DFT results

| formula | space group | system | method | remark | result | experimental value |
|---|---|---|---|---|---|---|
| KRbNa$_{2}$Cd$_{2}$Te$_{4}$ | No. 21 | - | vdW-DF-cx | - | orientationally averaged effective hole mass (harmonic average) 0.292 m_e; arithmetic mean of the Voigt and Reuss shear moduli 9.35 GPa; Young's modulus E in the Hill approximation 24.25 GPa; largest normal-mode wavenumber at the simulation cell's Brillouin-zone center 223.9 1/cm; VRH Poisson's ratio 0.297; aggregate compressional wave velocity V$_{P}$ 2.689 km/s | - |
| WB$_{4}$ | No. 194 | - | PBEsol | - | bulk modulus B 308 GPa | WB4 (hexagonal hP10, P63/mmc): bulk modulus 262.5 GPa (single crystal, 295 K, single-crystal X-ray diffraction under pressure to 54 GPa) |
| defect chalcopyrite ZnAl$_{2}$Te$_{4}$ | - | - | PBEsol | without LO-TO splitting | highest-frequency Γ mode without LO–TO splitting 324 1/cm | - |
| In$_{4}$AlP$_{4}$Sb | No. 160 | keeping the In$_{4}$AlAs$_{4}$Sb lattice | r²SCAN | - | lowest optical phonon frequency at Γ (imaginary shown as negative) 39.37 1/cm | - |
| ScSbSe | No. 129 | - | r²SCAN | - | heat of formation -1.25 eV atom⁻¹ | - |
| GeZrSnO$_{6}$ | No. 8 | - | r²SCAN | - | relative permittivity ε$_{r}$ (electronic contribution, averaged over directions) 4.087; mean long-wavelength refractive index 2.022 | - |
| Mg$_{5}$Se$_{3}$Te$_{2}$ | No. 160 | - | HSE06 | - | V/N 29.2 A^3/atom | - |
| Rb2N3I | P4/mbm | - | HSE06 | - | unit-cell edge length a 6.340 Å; unit-cell parameter c 8.170 Å; mass density 3.437 g cm⁻³; average nearest-neighbor distance ⟨d$_{NN}$⟩ 2.274 Å | - |
| NaIrS$_{2}$ | No. 166 | - | WC | - | heat of formation -0.74 eV atom⁻¹ | - |
| SrAgPO$_{4}$ | No. 82 | - | r²SCAN | - | heat of formation -2.30 eV atom⁻¹ | - |
| MgCdZnO$_{3}$ | No. 44 | - | HSE06 | - | computed VBM–CBM gap 2.28 eV | - |
| NiIr3Co4 | C222 | - | optPBE-vdW | - | density of states within about 0.2 eV of the Fermi energy 1.444 states/eV per atom; spin polarization near the Fermi level -11.08 %; maximum site-projected spin moment 1.373 μ_B | - |